DFT results

When SnSi8C (space group R3m) is calculated with DFT-PBEsol, the mean atomic volume is 19 A^3/atom.
When Fe5Co3NiPd (space group Cm) (+1.5% uniaxial strain along [010]) is calculated with EAM (force field), the mean atomic volume is 12 A^3/atom.
We ran DFT-HSE06 on Mg2WN3 (space group C2/c, no. 15) and found that its mean atomic volume is 12 A^3/atom.
When Hf4SnBN4 (space group I4/m, no. 87) is calculated with DFT-PBEsol, the mean atomic volume is 12 A^3/atom.
We ran DFT-PBEsol on CsZnAs3O6 (space group R3, no. 146) and found that its mean atomic volume is 18 A^3/atom.
We ran DFT-r2SCAN on PuRh2Si2 (space group I4/mmm) (+3% biaxial strain in the (100) plane) (remark: not the ground state) and found that its mean atomic volume is 17 A^3/atom.
We ran mBEEF on ZrCoGe (space group P6_3/mmc, no. 194) and found that its mean atomic volume is 15 A^3/atom.
We ran DFT-r2SCAN on RuAl2 (space group I4/mmm) and found that its mean atomic volume is 14 A^3/atom.
When YRu2Cd3 (space group P6/mmm) is calculated with DFT-r2SCAN, the mean atomic volume is 20 A^3/atom.
We ran DFT-r2SCAN on Y5Ti3N8 (space group R-3m, no. 166) (-0.8% strain applied along the [1-100] axis) and found that its mean atomic volume is 12 A^3/atom.
We ran SevenNet-l3i5 (machine-learned potential) on Li2AgAsI6 (space group R-3) (at 2 GPa) and found that its mean atomic volume is 30 A^3/atom.
When unstrained PbO2 (P42/mnm) is measured, the volume is 13.87 Å³/atom (diffraction). We ran TM on pyrite-type PbO2 (space group Pa-3) (+3% uniaxial strain along [001]) and found that its mean atomic volume is 13 A^3/atom.